Ga₂Sc₃Na₃N₆ in P6̄, (0001) biaxial strain, ε = +0.8%; SevenNet-l3i5 (machine-learned potential); volume 14.0 Å³ per atom
MoLi₂F₆ in P312; MACE-MPA-0 (machine-learned potential); volume 12.3 Å³ per atom [experiment: MoLi2F6 (P42/mnm): volume = 11.21 Å³/atom (diffraction)]
C₈H₁₂S₄ in P1̄; HSE06+D3; volume 11.4 Å³ per atom
CuMnYP₂ in I4̄m2; DFT-PBEsol (remark: not the ground state); volume 14.3 Å³ per atom
Al₄Cu₂Rh in Cmmm, (001) biaxial strain, ε = +1%; DFT-r2SCAN; volume 14.4 Å³ per atom
GaIn₂P₂As in Imm2; DFT-PBEsol; volume 24.4 Å³ per atom
Kr in Fm3̄m, at 3 gigapascals; BEEF-vdW; volume 38.0 Å³ per atom
Ga₂CuPd₄Mn in P4/mmm; DFT-PBEsol; volume 13.8 Å³ per atom
CaBaSeTe in R3m; DFT-PBEsol; volume 33.0 Å³ per atom
Hg₅Se₄Te in P3m1, uniaxial [0001] strain of -0.5%; BEEF-vdW; volume 33.2 Å³ per atom
Ti₂Si in Cmcm; DFT-r2SCAN; volume 15.3 Å³ per atom
Co₂Ru₁₀Mo₃Ta in I4/mmm, at 10 gigapascals; DFT-PBEsol; volume 13.1 Å³ per atom
Pb2Sn2S3Te in Pmm2, -3.6% uniaxial strain along [100]; BEEF-vdW; volume 29.3 Å³ per atom
wurtzite CdSe in P63mc; bond-order (force field); volume 27.6 Å³ per atom [experiment: volume = 28.05 Å³/atom (diffraction)]
Li₄H₁₆Sb₃PC₄O₁₂ in P1; r2SCAN+D3(BJ); volume 11.0 Å³ per atom
Sc₃Sb₂Te in P6₃/mmc; DFT-r2SCAN; volume 25.6 Å³ per atom
Sc₄SiGe₃ in Cm; DFT-PBEsol; volume 18.3 Å³ per atom
GaFeMoC in P3̄m1; HISS (remark: doubtful); volume 12.1 Å³ per atom
C2Cl4N3P in Cmcm, -0.75% biaxial strain in the (010) plane; DFT (LDA); volume 17.5 Å³ per atom
SnCd₂Sr₃Ge in C2/c; DFT-PBEsol (remark: doubtful: it relaxed to a cell whose proportions differ from the given one's by over 8%); volume 31.1 Å³ per atom
In7P5As2 in I-4m2, +4.5% biaxial strain in the (100) plane; DFT-PBEsol; volume 27.8 Å³ per atom
alpha-KrF₂ in I4/mmm, at 4 gigapascals; vdW-DF2; volume 16.5 Å³ per atom
SnPt₂Cr in Fm3̄m; DFT-r2SCAN (remark: not the ground state); volume 16.5 Å³ per atom
Pb₂Sn₂Zn₂Ba₃ in Cm; BEEF-vdW; volume 35.4 Å³ per atom